Compound & Space group & System & experiment & Method & Remark & Result \\
\hline
WMoSe4 & C2/m & sheet, 1 layer & - & r²SCAN & - & ionization potential 5.39 eV \\
rhombohedral In$_{4}$GaP$_{3}$Sb$_{2}$ & #160 & - & - & PBEsol & - & formation energy per atom -0.08 eV per atom \\
orthorhombic molybdenum mononitride & #38 & at a (10$\bar{1}$0) biaxial strain of -3% & - & PBEsol & - & density of states within about 0.4 eV of the Fermi energy 0.513 states/eV per atom \\
tetragonal ordered Ta$_{0.8}$Nb$_{0.2}$C & #139 & - & - & PBE & - & formation energy per atom -0.64 eV per atom \\
trigonal SnSi$_{5}$ (tin silicide) & #156 & - & - & revPBE & doubtful: so small a gap may close between the k-points & computed band-gap energy 0.09 eV \\
Ge$_{4}$P$_{2}$BrCl & - & ultrathin sheet & - & PBEsol & - & lattice parameter a 3.701 angstrom; lattice parameter b 4.430 angstrom; thickness between the outermost atoms 8.323 angstrom \\
orthorhombic intermetallic Fe$_{2}$PtPd & #47 & (110) surface plane, t$_{film}$ = 4.3 Å & - & PBEsol & - & surface formation energy 2.01 J m⁻² \\
orthorhombic Pb$_{6}$Sn$_{2}$Se$_{3}$Te$_{5}$ & #38 & - & - & SevenNet-0 (machine-learned potential) & - & formation energy per atom -0.45 eV per atom \\
wurtzite gallium(III) phosphide & #186 & (11$\bar{2}$0) surface plane, t$_{film}$ = 5.7 Å & GaP (F-43m): electron affinity = 3.8 eV & PBE+D3(BJ) & - & electron affinity 4.56 eV \\
nickel & - & (111) surface plane, t$_{film}$ = 12.2 Å & Ni (Fm-3m): mean surface energy = 1.73 J/m² & EAM (force field) & - & surface formation energy 1.79 J m⁻² \\
copper & - & (001) thin film, ~14 Å thick, outermost Cu replaced by Ru & - & r2SCAN+rVV10 & - & computed band-gap energy 0.00 eV \\
LiAgCl2 & P4/mmm & (110) surface, 5.3 Å film & - & MS2 & - & ionization potential 5.45 eV \\
rhombohedral chromium trichloride & #148 & - & saturation moment per atom = 0.75 μB (rhombohedral low-temperature phase, in a saturating field, 2 K, magnetization) & r²SCAN & - & total magnetic moment per atom 0.75 μB/atom \\
triclinic Cd$_{3}$In$_{2}$SnO$_{8}$ (cadmium indium tin oxide) & #1 & substitutional gallium on the indium site (7-fold site), 1/4 substitution & - & PBEsol & - & computed energy separation between the highest filled and lowest empty states 0.148 eV \\
monoclinic ordered HfSe$_{1.5}$S$_{0.5}$ & #8 & ultrathin sheet, 1 layer thick & - & PBE+D3(BJ) & - & ionization potential 5.58 eV \\
AgCuAs₂S₂ & Pmn2₁ & (100) surface, slab thickness = 3.9 Å & - & PBE & - & surface formation energy 0.25 J m⁻² \\